Calculated properties

r²SCAN predicts that a (001)-oriented surface of Cr₈Ni₃Zn (#12) has a surface energy of 1.90 J/m2.
r2SCAN+rVV10 gives the (111) surface of Ag2S3 (Fdd2) a surface energy of 0.35 J/m2.
r²SCAN predicts that Zr₈N₉ (#194) has a shear modulus of 112 GPa and a Young's modulus of 289 GPa.
r2SCAN+rVV10 gives ZnGe₂I₆ (#43) a net magnetic moment of 0.00 μB/atom.
an estimate of Ce³⁺'s light (PBEsol ΔSCF and a learned potential's force constants, scaled to measurement) predicts that Rb2GdLuO4 (P2/m) has an estimated energy of Ce³⁺'s 5d-4f emission of 2.05 eV.
r2SCAN+U predicts that PrBi₈Fe₇(BO₃)₁₆ (#146) (remark: 4f moments left out) has a net magnetic moment of 0.06 μB/atom.
r²SCAN gives LiAg₃Mg₄Zn₄Al₄O₁₆ (#12) a formation energy of -2.24 eV/atom.
r2SCAN+rVV10 gives Hf₁₀Ta₂Be₄HgSi₈Te₄ (#65) a bulk modulus of 52 GPa.
RPBE gives a (001)-oriented surface of ReAuAlSi (#129) (slab: large) an adsorption energy of COOH by RPBE of 0.13 eV, an adsorption energy of HCOO by RPBE of -0.38 eV and an adsorption energy of COOH less that of HCOO by RPBE of 0.52 eV.
r²SCAN gives a (101̄2)-oriented surface of Nb₂Co₃Ge (#194) a work function of 3.89 eV.
r2SCAN+U gives Ni₄O(OH)₄F₂ (#127) a calculated least direct gap of 2.36 eV.
r²SCAN predicts that a (011̄2)-oriented surface of In₂Al₂C (#166) has a work function of 3.84 eV.
r²SCAN gives Mg13TeS12 (C2/m) a shear modulus of 51 GPa and a Young's modulus of 124 GPa.
HSE predicts that CsAcTe₂ (#194) has a calculated band gap of 2.58 eV.
r2SCAN+U+rVV10 gives CuGa2Ge4O12 (C2) (remark: the magnetic order is undecided) a net magnetic moment of 0.05 μB/atom.
r²SCAN predicts that the (010) surface of Ca4Al6O12(O2) (Fmm2) has an ionization energy of 4.90 eV.
r²SCAN predicts that Os₃Zn₂B₂ (#194) has a shear modulus of 148 GPa and a Young's modulus of 364 GPa.
a search for surface states (r2SCAN) gives CuGa3P2Se2 (P-4m2) a calculated reach of empty surface states into the gap of 0.00 eV, a calculated reach of filled surface states into the gap of 0.00 eV and a calculated part of the gap that surface states fill of 0.00 eV.
GGA-PBEsol predicts that potassium tantalate (#221) has a formation energy of -2.74 eV/atom. In the lab, KTaO3 (Pm-3m) shows a formation enthalpy of -1408 kJ/mol (perovskite, powder, calorimetry).
r²SCAN predicts that Ag15Hg(AsO4)(SO4)3Te4 (R3) has a bulk modulus of 45 GPa.
r²SCAN predicts that Ge₉Te₄S₁₆ (#82) has a net magnetic moment of 0.00 μB/atom.
HSE gives BaAg₂GeS₄ (#121) (elements: metals) an energy of the cheapest swap of two unlike atoms of 1.47 eV.
r²SCAN gives the (-125) surface of Ti7C6 (P-1) a surface energy of 1.97 J/m2.
r²SCAN predicts that rock-salt strontium selenide (no spin) has a density of 4.48 g/cm³ and a cohesive energy of 4.54 eV/atom. Experimentally, SrSe (Fm-3m) has a density of 4.54 g/cm³ and a cohesive energy of 191 kcal/mol (298 K).
r²SCAN gives CaNdAlO₄ (#63) a formation energy of -3.46 eV/atom.
r²SCAN gives Li2VB4 (R-3m) a volume of 10.1 Å³/atom.
r2SCAN+rVV10 gives (NH₄)₂Cd(NH₃)₂(C₂O₄)Cl₂ (#2) a depth of the self-trapped hole's level of 3.60 eV and a hole self-trapping energy of 1.01 eV.
r2SCAN+U gives BaLa15Ni8O32 (P1) a density of 6.96 g/cm³ and an energy above competing phases of 7 meV/atom.
r2SCAN+rVV10 gives α-sodium thioantimonate a formation energy of -0.94 eV/atom.
r²SCAN gives rubidium dititanate (#12) an electron self-trapping energy of 0.47 eV, a depth of the self-trapped electron's level of 1.53 eV and a depth of the level of an electron self-trapped on Ti of 1.53 eV.
r2SCAN+rVV10 gives cesium pertechnetate (#62) a density of 4.28 g/cm³, an energy above competing phases of -152 meV/atom and a cohesive energy of 5.02 eV/atom.
PET-MAD corrected by r2SCAN, by classical dynamics gives Cu₇Zr₁₆N₁₆Se₁₂ (#6) an activation energy of Cu's diffusion in the perfect crystal, in dynamics under a potential corrected by DFT of 0.20 eV and a log tracer diffusion coefficient of Cu (or its upper limit) at 600 K in the perfect crystal of -5.32 log₁₀ of cm²/s.